First-principles data

At the vdW-DF3-opt2 level, lanthanum(III) bromide (LaBr₃) (Cmcm) shows a volume per atom of 30.5 A^3/atom. Experimentally, LaBr3 (P63/m) has a volume of 30.98 Å³/atom (diffraction).
At the LAK level, BaZnBiH (P3m1) shows a volume per atom of 26.4 A^3/atom.